1. CGe2MoWY2 in Cm, no. 8: r²SCAN average DOS within approximately ±0.2 eV of the Fermi level 0.253 states/eV per atom
2. Bi2O2Te in I4/mmm, no. 139, -0.5% uniaxial strain along [110]: MS2 average DOS within approximately ±0.2 eV of the Fermi level 0.059 states/eV per atom
3. PbGe3C2 in P3m1, -0.75% biaxial strain in the (11-20) plane: MS0 average DOS within approximately ±0.2 eV of the Fermi level 0.104 states/eV per atom, strain energy 1.415 meV/atom, mean in-plane stress σ∥ (positive = tensile) -1.638 GPa
4. B19 AuTi in Pmma, no. 51, at 5 GPa: r²SCAN average DOS within approximately ±0.2 eV of the Fermi level 0.650 states/eV per atom, average band velocity magnitude at EF 3.940 10⁵ m/s, spin polarization P close to the Fermi level 28.04 %, largest atomic spin magnetic moment 0.861 Bohr magnetons [experimental value: AuTi (orthorhombic Pmma) at ambient pressure: ordered moment = 0.15 μB (for Ti, neutron diffraction)]
5. HfTi2Ga4 in Immm, at 8 GPa: HSE06 average DOS within approximately ±0.2 eV of the Fermi level 0.330 states/eV per atom
6. Ag2Au2Ga in P4/mbm, no. 127, -2% uniaxial strain along [110]: r²SCAN+rVV10 average DOS within approximately ±0.2 eV of the Fermi level 0.299 states/eV per atom
7. AsCaCuF in P4/nmm, no. 129, +1% uniaxial strain along [100]: GGA-PBEsol average DOS within approximately ±0.2 eV of the Fermi level 0.426 states/eV per atom, strain energy 0.560 meV/atom, longitudinal stress in uniaxial tension (+) or compression (−) 0.429 GPa
8. CeZnGe in P63/mmc: r²SCAN average DOS within approximately ±0.2 eV of the Fermi level 0.718 states/eV per atom, spin polarization P close to the Fermi level 1.07 %, largest atomic spin magnetic moment 1.134 Bohr magnetons
9. RhV in Cmmm, no. 65: LDA average DOS within approximately ±0.2 eV of the Fermi level 0.815 states/eV per atom, average band velocity magnitude at EF 2.639 10⁵ m/s
10. InB4P5 in R3m: r²SCAN average DOS within approximately ±0.2 eV of the Fermi level 0.168 states/eV per atom
11. Fe2In in P-3m1, on the lattice of Fe2Al: WC average DOS within approximately ±0.2 eV of the Fermi level 0.548 states/eV per atom, average band velocity magnitude at EF 4.698 10⁵ m/s, spin polarization P close to the Fermi level -29.75 %, largest atomic spin magnetic moment 2.208 Bohr magnetons
12. BaO6PbTa2 in P4/mmm, no. 123, +1% biaxial strain in the (001) plane: v2-sregTM average DOS within approximately ±0.2 eV of the Fermi level 0.347 states/eV per atom
13. AgAuLa4Pb4 in Cm, no. 8: BEEF-vdW average DOS within approximately ±0.2 eV of the Fermi level 0.813 states/eV per atom
14. BaFe2LuO5 in P4/mmm, no. 123: GGA-PBEsol average DOS within approximately ±0.2 eV of the Fermi level 0.409 states/eV per atom, spin polarization P close to the Fermi level -34.24 %, largest atomic spin magnetic moment 2.975 Bohr magnetons
15. MnNi7 in P-6m2, no. 187: r²SCAN average DOS within approximately ±0.2 eV of the Fermi level 1.103 states/eV per atom, spin polarization P close to the Fermi level -72.80 %, largest atomic spin magnetic moment 3.633 Bohr magnetons
16. CoTa2Zn in P4/mmm, no. 123: GGA-PBEsol average DOS within approximately ±0.2 eV of the Fermi level 0.755 states/eV per atom, average band velocity magnitude at EF 3.336 10⁵ m/s, isotropic shear modulus μ (Hill approximation) 80.07 GPa, E_VRH 211.4 GPa, C11 326.2 GPa, C12 121.5 GPa